Simulation summary

| Crystal | Symmetry | Case | Functional | Remark | Result | experiment |
|---|---|---|---|---|---|---|
| Hg2Ge2N3As | C2, monoclinic | - | r2SCAN+rVV10 | - | enthalpy of formation 0.28 eV/atom | - |
| SnLaRbBr6 | P312, trigonal | - | DFT-PBEsol | doubtful | reciprocal of the direction-averaged inverse hole effective mass 3.857 m_0 | - |
| W2RuAg | Cmmm | - | optB88-vdW | doubtful | avg. Fermi velocity vF 4.446 10⁵ m/s | - |
| L12 MnPt3 | Pm-3m | +2% biaxial strain in the (111) plane | DFT-HSE06 | - | density of electronic states g(E) within roughly 0.2 eV on either side of the Fermi level 0.464 states/eV per atom; electron spin polarization in an energy window around EF 13.84 %; highest spin magnetic moment among all atomic sites 4.287 μB | unstrained MnPt3 (Cu3Au type, Pm-3m): ordered moment 3.6 μB (for Mn, 77 K, neutron diffraction and magnetization) |
| zinc blende CdTe | F-43m, cubic | pressure: 3 GPa | DFT (LDA) | - | mean atomic volume 30.8 Å^3/atom | CdTe (F-43m) at ambient pressure: volume 34.01 Å³/atom (diffraction) |
| Mo2Nb | P4/nmm, tetragonal | - | DFT-r2SCAN | - | density of electronic states g(E) within roughly 0.2 eV on either side of the Fermi level 0.498 states/eV per atom; direction-averaged Drude plasma frequency 6.888 eV; basal-plane Drude plasma energy ħω_p 7.215 eV; intraband plasma energy for polarisation parallel to the c axis 6.184 eV; product of resistivity and electron mean free path, averaged over directions 8.882 10⁻¹⁶ Ω m²; ρλ figure of merit for basal-plane transport 8.146 10⁻¹⁶ Ω m² | - |
| Cd2Zn2SSeTe2 | Fmm2, orthorhombic | - | MACE-MPA-0 (machine-learned potential) | - | enthalpy of formation -0.56 eV/atom | - |
| Mg3HgO4 | P-4m2, tetragonal | - | r2SCAN+rVV10 | - | enthalpy of formation -2.20 eV/atom | - |
| In4As2PSb | I-4, tetragonal | - | GFN1-xTB (tight binding) | - | mean atomic volume 29.1 Å^3/atom | - |
| BiRhHf | F-43m, cubic | - | DFT-r2SCAN | - | reciprocal of the direction-averaged inverse hole effective mass 0.219 m_0; modulus of rigidity (Hill average) 56.13 GPa; VRH-averaged elastic modulus E 148.5 GPa; single-crystal elastic constant C11 215.9 GPa; single-crystal elastic constant C12 101.6 GPa | - |
| Cu2ZrHf | P4mm, tetragonal | - | LAK | - | mean atomic volume 17.9 Å^3/atom | - |
| Sr3Ca3As4P2 | P-62m, hexagonal | - | HSEsol | - | calculated band gap 0.32 eV | - |
| ZrHfSe2Te2 | P-3m1, trigonal | - | r2SCAN-L | - | calculated band gap 0.00 eV | - |
| IrPdGe | P63mc, hexagonal | - | PBEsol+DMFT | - | largest paramagnetic-state d-shell local moment at long times 0.029 μB; largest instantaneous d-electron local moment 0.759 μB; QP mass enhancement 1.013 | - |
| RbLi2BiBr3Cl3 | P1 | - | DFT-HSE06 | doubtful: it includes the strain energy of another functional's geometry | mixing enthalpy with respect to R-3 RbLi2BiCl6 and R-3 RbLi2BiBr6 -0.135 meV per atom | - |
| CoPdSn2 | P-3m1 | - | DFT-PBEsol | - | product of resistivity and electron mean free path, averaged over directions 9.303 10⁻¹⁶ Ω m²; ρλ figure of merit for basal-plane transport 7.299 10⁻¹⁶ Ω m²; ρλ along the c-axis 20.62 10⁻¹⁶ Ω m²; Voigt-Reuss-Hill Poisson ratio ν_VRH 0.340; longitudinal wave speed cL in a polycrystal 4.573 km/s; polycrystalline transverse sound velocity 2.253 km/s | - |
| A15 PtTa3 | - | - | r2SCAN-L | - | density of electronic states g(E) within roughly 0.2 eV on either side of the Fermi level 1.165 states/eV per atom | - |
| FeCuI4 | I-4, tetragonal | - | DFT-PBEsol | not the ground state | net magnetic moment μ 0.81 μ_B/atom | - |
| Pt3Ge2 | P-3m1, trigonal | - | GAM | - | enthalpy of formation -0.30 eV/atom | - |
| NaRbGe2H6 | Pm, monoclinic | same cell size and shape as KNaGe2H6 | DFT-PBEsol | - | calculated smallest valence-to-conduction band gap at the same k-point 2.159 eV | - |
| ZnMgO2 | P3m1, trigonal | +1% equibiaxial strain in (0001) | DFT (LDA) | - | calculated smallest valence-to-conduction band gap at the same k-point 1.589 eV | ZnMgO2 (alloy, P63mc): band gap 4.5 eV (film) |
| Pd2P4SO11 | P2 | - | MACE-MPA-0 (machine-learned potential) | - | enthalpy of formation -1.70 eV/atom | - |
| BaSc2La | P4/mmm | - | DFT-PBEsol | - | ρλ along the c-axis 27.96 10⁻¹⁶ Ω m²; Voigt-Reuss-Hill Poisson ratio ν_VRH 0.248; longitudinal wave speed cL in a polycrystal 3.070 km/s; polycrystalline transverse sound velocity 1.776 km/s; elastic Debye temperature θD 185.1 K | - |
| InGaAl2P4 | Cm | -4.5% biaxial strain in the (001) plane, other dimensions held | DFT-HSE06 | - | calculated smallest valence-to-conduction band gap at the same k-point 2.375 eV | - |